Computed values

Formula & Symmetry & Case & measured & Theory & Remark & Result \\
\hline
CdMnTe$_2$ & Pmmm & - & - & PW91 & doubtful & electronic density of states near the Fermi level (within about 0.4 eV) 0.199 states/eV per atom \\
Rb$_2$N$_2$O$_3$S$_3$ & Pm & - & - & DFT (PBEsol) & - & enthalpy of formation -0.5 eV atom⁻¹ \\
TiMoSi$_4$ & F222 & -2% uniaxial strain along [100] & - & MACE-MPA-0 (machine-learned potential) & - & mean atomic volume 14 Å^3/atom \\
YScAl$_4$N$_6$ & Cm & +0.75% biaxial strain in the (001) plane & - & DFT (PBE) & - & mean atomic volume 10 Å^3/atom \\
orthorhombic CaLaAuSi3 & Amm2 & -2.25% biaxial strain in the (001) plane & - & r2SCAN meta-GGA & - & electronic density of states near the Fermi level (within about 0.4 eV) 0.382 states/eV per atom; half-trace of the in-plane stress tensor (compression negative) -3.525 GPa \\
ZrSi$_2$C$_3$ & P3m1 & - & - & DFT (PBE) & - & enthalpy of formation -0.1 eV atom⁻¹ \\
InGa$_2$PAs$_2$ & P3m1 & +1% uniaxial strain along [11-20] & - & DFT (PBE) & - & lowest ω$_{opt}$(Γ) (< 0 if imaginary) 45.52 1/cm \\
Ag$_4$AlVO$_6$ & F222 & - & - & DFT (PBE) & - & mean atomic volume 12 Å^3/atom \\
Li2ZrMoO6 & R3 & +3% shear strain between [11-20] and [0001] & - & DFT (PBE) & doubtful & directional harmonic mean hole mass ⟨1/m$_h$*⟩⁻¹ 2.269 m0 \\
CaCdGeSe$_3$ & P$\bar{6}$ & - & - & DFT (PBE) & - & enthalpy of formation -0.7 eV atom⁻¹ \\
NaAsTe$_2$ & P4/mbm & at 4.5 GPa & - & DFT-LDA & - & calculated E$_g$ 0.0 eV \\
SnCu$_3$O$_4$ & P3m1 & - & - & DFT (PBE) & - & electronic density of states near the Fermi level (within about 0.2 eV) 0.835 states/eV per atom \\
InAs & - & +6.75% shear strain between [001] and [110] & unstrained InAs (zinc blende, F-43m): band gap 0.42 eV & PBE0 & doubtful: the step to a band edge, which was taken from another method's bands, may not hold here & calculated E$_g$ 0.6 eV \\
AlNbO4 & Pbcn & +2.4% biaxial strain in the (001) plane & - & r²SCAN+D3(BJ)-ATM & - & directional harmonic mean hole mass ⟨1/m$_h$*⟩⁻¹ 1.488 m0; total energy per atom referenced to zero strain 14.76 meV atom⁻¹; half-trace of the in-plane stress tensor (compression negative) 9.556 GPa \\
rhombohedral InGaAl2S6 & R3 & - & - & DFT (PBE) & - & mean atomic volume 19 Å^3/atom \\
Tl$_3$AsSe$_3$ & R3m & - & band gap 1.3 eV & r2SCAN meta-GGA & - & calculated E$_g$ 1.0 eV \\
In$_6$Ga$_2$Se$_5$S$_3$ & Pm & -2.4% biaxial strain in the (001) plane & - & DFT-LDA & - & directional harmonic mean hole mass ⟨1/m$_h$*⟩⁻¹ 0.244 m0; total energy per atom referenced to zero strain 9.244 meV atom⁻¹; half-trace of the in-plane stress tensor (compression negative) -2.437 GPa \\
Ni & - & - & bulk modulus 177.3 GPa (soft) & MEAM (force field) & - & compression modulus 188 GPa \\
Cu2MgSiO4 & P-3m1 & at 6 GPa & - & DFT-LDA & doubtful & electronic density of states near the Fermi level (within about 0.2 eV) 0.269 states/eV per atom \\
BiSbSeTe2 & P2/m & - & - & PBE+D3 & - & total-energy difference E − E(ordered P21/m) 0.154 meV atom⁻¹ \\
NaTlSb2S4 & C2/m & - & - & PBE+D3 & - & average electron effective mass 0.21 m0 \\
Zr$_3$Co$_8$Al & R3m & -1.2% uniaxial strain along [0001] & - & DFT (PBE) & - & calculated E$_g$ 0.0 eV \\
In$_2$GaAlO$_6$ & P$\bar{6}$m2 & - & - & PBEsol+D3 & - & directional harmonic mean hole mass ⟨1/m$_h$*⟩⁻¹ 1.706 m0; Voigt–Reuss–Hill shear modulus 79.49 GPa; Young's modulus (Voigt–Reuss–Hill average) 208.7 GPa; second-order elastic constant C$_{11}$ 273.4 GPa; second-order elastic constant C$_{12}$ 149.6 GPa \\
beta-quartz GeO$_2$ & - & - & GeO2 (rutile, P42/mnm): band gap 4.68 eV (10 K, optical absorption) & HSE06 hybrid DFT & - & calculated E$_g$ 5.2 eV \\
HfSi$_2$O$_6$ & C222 & at 2 GPa & - & HSEsol & - & calculated min. direct gap 6.921 eV \\
CsCl-type LiAu & - & - & - & r2SCAN meta-GGA & doubtful & mean magnitude of the group velocity on the Fermi surface 9.754 10⁵ m/s \\
Na$_2$LiCo$_3$O$_6$ & C2/m & - & - & DFT (PBE) & - & lattice parameter a 13.14 Å; lattice constant b 2.906 Å; unit cell dimension c 6.066 Å; ρ$_{calc}$ 4.877 g/cc; ⟨d$_{NN}$⟩ 2.014 Å; β angle of the conventional unit cell 106.7 deg \\
rock-salt PbTe & Fm$\bar{3}$m & - & volume 33.73 Å³/atom (diffraction) & DFT (PBE) & - & mean atomic volume 35 Å^3/atom \\
rock-salt BaTe & Fm$\bar{3}$m & +2.4% uniaxial strain along [001], other dimensions held & - & GW (G0W0@PBE) & - & calculated min. direct gap 3.069 eV \\
δ-NbN & - & at 4.5 GPa & NbN (Fm-3m) at ambient pressure: volume 10.52 Å³/atom (diffraction) & DFT (PBE) & - & mean atomic volume 11 Å^3/atom \\
LaLuO$_3$ & P3m1 & - & - & DFT (PBEsol) & - & second-order elastic constant C$_{33}$ 158.7 GPa; second-order elastic constant C$_{44}$ 73.48 GPa \\
tetragonal AlInGa2As4 & P-4m2, #115 & -2.25% uniaxial strain along [110] & - & MACE-MPA-0 (machine-learned potential) & - & total energy per atom referenced to zero strain 1.673 meV atom⁻¹; uniaxial stress σ (positive in tension) -0.967 GPa \\